- PtAuBi3 (space group P21/m, No. 11), on the lattice of NiAuBi3: GGA-PBEsol (remark: without LO-TO splitting) highest Γ-point phonon frequency 157 cm^-1
- Ba5SrSe2Te4 (space group C2/m, No. 12): GGA-PBEsol V/N 38.7 Å³/atom
- WRh2 (space group Immm): PET-OMat-S (machine-learned potential) (remark: without LO-TO splitting) highest Γ-point phonon frequency 210 cm^-1
- orthorhombic copper(II) telluride, +4.5% biaxial strain in the (001) plane: r2SCAN+rVV10 D(E) averaged from about 0.2 eV below to about 0.2 eV above EF 0.446 states/eV per atom, mean magnitude of the group velocity on the Fermi surface 5.922 10⁵ m/s, average in-plane stress (σxx + σyy)/2 (tensile > 0) 2.797 GPa
- Mg2SiO4 (magnesium orthosilicate) (space group Cmc21, No. 36), at 15 GPa: r2SCAN meta-GGA maximum first-shell bond length around silicon 1.839 Å, volumetric strain -6.482 %
- orthorhombic ruthenium ditelluride: r2SCAN meta-GGA V/N 23.1 Å³/atom [experiment: volume = 22.66 Å³/atom (diffraction)]
- Sc2MoO6 (space group I-42m): vdW-DF-cx (remark: doubtful: it includes the strain energy of another functional's geometry) heat of formation -3.12 eV/atom
- Ba4MnZn3Ge4 (space group I-42m, No. 121): PET-OMat-S (machine-learned potential) heat of formation -0.41 eV/atom
- Al (aluminum) (space group P-62m, No. 189): r2SCAN meta-GGA cell parameter a 7.731 Å, cell length c 2.832 Å, ρ 2.751 g/cc, mean nearest-neighbor separation 2.752 Å [experiment: Al (phase not stated): density = 2.7 g/cm³ (293 K, cubic)]
- CaPtGe (space group Imm2, No. 44): HSEsol theoretical energy band gap 0.00 eV
- Fe3PtCo2 (space group Cmmm): PET-OMat-S (machine-learned potential) (remark: without LO-TO splitting) highest Γ-point phonon frequency 260 cm^-1
- Sn2Bi2Te5 (space group P-3m1, No. 164): DFT-LDA elastic modulus C13 29.68 GPa, elastic modulus C33 56.06 GPa, elastic modulus C44 39.84 GPa, Poisson's ratio (Hill) 0.232
- Sr3AsP (space group P3m1): optB88-vdW (remark: doubtful: it relaxed to a cell whose proportions differ from the given one's by over 8%) V/N 32.8 Å³/atom
- HgPbZn3S3Te2 (space group Cm, No. 8), on the lattice of CdHgZn3S3Te2: r2SCANh theoretical energy band gap 1.73 eV
- RbCl2 (space group I4/mmm, No. 139), on the lattice of CsCl2: HLE16 theoretical minimum vertical band gap 2.595 eV
- Cu2SiCl6 (space group R3): r2SCAN+D3(BJ) me* 0.59 m_e
- Fr2SeS2 (space group Cmc21, No. 36): PET-MAD-S 1.6+D3(BJ) (machine-learned potential) GH 6.19 GPa, Hill Young's modulus EH 15.92 GPa, Γ-point frequency of the computational cell's topmost phonon branch 369.4 cm^-1, alloy formation enthalpy from the Cmc21 parent compounds Fr2Se3 and Fr2S3 -2.265 meV per atom, Poisson's ratio (Hill) 0.287, longitudinal acoustic velocity (polycrystalline average) 1.966 km s⁻¹
- Nb2Mo3 (space group R-3m, No. 166): GGA-PBEsol V/N 16.1 Å³/atom
- Ti2CoAl8 (space group P4/mmm), on the lattice of Zr2CoAl8: GGA-PBEsol D(E) averaged from about 0.4 eV below to about 0.4 eV above EF 0.509 states/eV per atom
- HfSi4C3Ge2 (space group Cm, No. 8): GGA-PBEsol (remark: without LO-TO splitting) highest Γ-point phonon frequency 841 cm^-1
- MgSn3O4 (space group Pmm2, No. 25): optB88-vdW (remark: doubtful: it includes the strain energy of another functional's geometry) heat of formation -1.77 eV/atom
- YTaSb (space group P4/nmm, No. 129): optB88-vdW D(E) averaged from about 0.2 eV below to about 0.2 eV above EF 0.534 states/eV per atom
- PdNi (space group R-3m, No. 166): DFT-LDA D(E) averaged from about 0.4 eV below to about 0.4 eV above EF 1.610 states/eV per atom, spin polarization near EF -54.28 %, largest single-site spin moment (m_max) 0.794 μ_B
- TiAg (space group Pmma, No. 51), -1.2% biaxial strain in the (010) plane: GGA-PBEsol (remark: without LO-TO splitting) highest Γ-point phonon frequency 236 cm^-1
- N2H8AtCl (space group F-43m, No. 216), at 3 GPa: GGA-PBEsol ε(0) 7.9
- BaZn2InSn (space group I-4m2, No. 119): PET-MAD-S 1.6 (machine-learned potential) lowest optical-branch frequency at the BZ center (negative for an imaginary mode) 65.30 cm^-1
- KLiPdCl6 (space group P312, No. 149), -2.4% biaxial strain in the (11-20) plane: r2SCAN meta-GGA strain component in the direction normal to (11-20) 2.308 %
- MgY3O (space group Pm-3m, No. 221): HSE06 hybrid DFT V/N 22.6 Å³/atom
- SrMg5 (space group P6/mmm, No. 191): PET-OMat-S (machine-learned potential) heat of formation -0.05 eV/atom
- β-magnesium silicide, +2% uniaxial strain along [111], other dimensions held: GGA-PBEsol strain energy per atom 2.978 meV per atom, tension-positive uniaxial stress 2.222 GPa
- Cd2SSe (space group Pmm2): GGA-PBEsol (remark: without LO-TO splitting) highest Γ-point phonon frequency 275 cm^-1
- Pb6SnSe7 (space group I4/mmm): PBE0+SOC V/N 28.9 Å³/atom